Calculated properties

diamond cubic Si (111) (space group Fd-3m), 12.6 Å film with H-terminated surfaces by HSE06@PBE => calculated minimum direct energy gap 2.410 eV; vs experiment: bulk Si (diamond, Fd-3m): smallest direct gap = 3.4 eV (approximate)
monoclinic SnGe2Te3 (010) (space group Cm), t_film = 8.6 Å by DFT-PBE => calculated minimum direct energy gap 0.797 eV
GeSiO4 (space group I41md), (110) surface, 6.5 Å film by DFT-PBEsol => calculated minimum direct energy gap 2.925 eV
alpha-PbO2-type GeO2 (space group Pbcn), (100) surface, 8.6 Å film by DFT-PBEsol => calculated minimum direct energy gap 1.914 eV; vs experiment: bulk GeO2 (rutile, P42/mnm): band gap = 4.6 eV
monoclinic SnPtSe4 (tin platinum selenide) (space group C2/c), sheet, 2-layer-thick film by PBE+D3(BJ) => calculated minimum direct energy gap 1.007 eV
trigonal HfSSe (space group P-3m1), sheet, 3-layer-thick film by PBE0@PBE => calculated minimum direct energy gap 3.184 eV
stishovite (SiO2), (100) slab, t_film = 6.3 Å by PBEsol+D3(BJ) => calculated minimum direct energy gap 4.713 eV; vs experiment: bulk SiO2 (P42/mnm): optical gap = 8.75 eV (single crystal, 290 K, optical absorption threshold)
monoclinic WMo2S6 (tungsten molybdenum sulfide) (space group Cm), sheet, 1L nanosheet by PBE+D3(BJ) => calculated minimum direct energy gap 1.717 eV
tetragonal Ag2S (silver sulfide) (space group P4_32_12), (100) slab, t_film = 4.5 Å by DFT-PBEsol => calculated minimum direct energy gap 0.493 eV; vs experiment: bulk Ag2S (P21/c): band gap = 1.03 eV
rhombohedral Bi2Te3 (bismuth telluride) (space group R-3m), sheet, 3-layer-thick film by DFT-HSE06 => calculated minimum direct energy gap 0.764 eV; vs experiment: bulk Bi2Te3 (R-3m): smallest direct gap = 0.18 eV
tetragonal MgPbO2 (magnesium lead oxide) (space group P4mm), sheet, 2-layer-thick film by PBE0@PBE => calculated minimum direct energy gap 3.289 eV
tetragonal ordered In0.4Al0.6As (space group I-4m2) by DFT-PBEsol => calculated minimum direct energy gap 0.813 eV
monoclinic ordered In0.6Al0.2Ga0.2P (space group Cm) by HSE06@PBE => calculated minimum direct energy gap 1.948 eV
orthorhombic ZnGeN2 (space group Pna21), (100) surface, 13.8 Å film by optB88-vdW => calculated minimum direct energy gap 1.000 eV; vs experiment: bulk ZnGeN2 (Pna21): band gap = 3.3 eV (approximate value)
2H-WTe2, sheet, 4-layer-thick film by revPBE => calculated minimum direct energy gap 1.053 eV
Ruddlesden-Popper Ba2PbO4 (space group I4/mmm) by PBE0@PBE => calculated minimum direct energy gap 3.774 eV
Al2AsSb (space group R3m) by DFT-HSE06 => calculated minimum direct energy gap 1.118 eV
monoclinic Sn3PtSe8 (tin platinum selenide) (space group C2/m), sheet, 2-layer-thick film by HSE06@PBE => calculated minimum direct energy gap 1.301 eV
orthorhombic Cs2S3 (cesium sulfide) (space group Cmc2_1) by HSE06@PBE => calculated minimum direct energy gap 2.456 eV
tetragonal Ge5Si (100) (space group I-4m2), 4.0 Å film with H-terminated surfaces by PBE0@PBE => calculated minimum direct energy gap 3.283 eV
orthorhombic Li9Bi2Sb (lithium bismuth antimonide) (space group Immm), (001) slab, t_film = 21.0 Å by r²SCAN+D3(BJ) => calculated minimum direct energy gap 1.031 eV
trigonal ordered Sc0.5Al0.5N (11-20) (space group P3m1), t_film = 5.0 Å by DFT-PBEsol => calculated minimum direct energy gap 1.820 eV
MgIn2TiN4 (space group P-6m2), (11-20) surface, 7.0 Å film by DFT-PBEsol => calculated minimum direct energy gap 0.856 eV
SnPbS2 (tin lead sulfide), (110) film, film thickness ~12 Å, {100}-oriented with respect to the parent cubic axes by DFT (LDA) => calculated minimum direct energy gap 0.926 eV
orthorhombic GeSc2SeTe3 (010) (space group Imm2), t_film = 8.7 Å by DFT (LDA) => calculated minimum direct energy gap 0.620 eV
1T-HfSe2, sheet, 4-layer-thick film by DFT-PBE => calculated minimum direct energy gap 1.375 eV; vs experiment: bulk HfSe2 (1T, P-3m1): smallest direct gap = 2.02 eV (reflectivity)
monoclinic ordered Sn0.5Ge0.5S (010) (space group Cm), t_film = 5.8 Å by DFT-PBEsol => calculated minimum direct energy gap 0.570 eV
orthorhombic ordered Hf0.5Zr0.5O2 (010) (space group Pmmn), t_film = 7.2 Å by HSE06@PBE => calculated minimum direct energy gap 5.501 eV
3C-SiC (110) (space group F-43m), 9.3 Å film with H-terminated surfaces by PBEsol+D3 => calculated minimum direct energy gap 1.924 eV; vs experiment: bulk SiC (cubic, F-43m): smallest direct gap = 6.0 eV (300 K)
β-TaNO by HSE06@PBE => calculated minimum direct energy gap 3.517 eV; vs experiment: smallest direct gap = 2.67 eV (powder, optical)
rhombohedral SnBiSbTe4 (space group R3m), sheet, 2-layer-thick film by TPSS => calculated minimum direct energy gap 0.472 eV
chalcopyrite ZnSiP2 (space group I-42d) by HSE06@PBE => calculated minimum direct energy gap 2.009 eV; vs experiment: smallest direct gap = 2.96 eV (chalcopyrite, 298 K, at Gamma)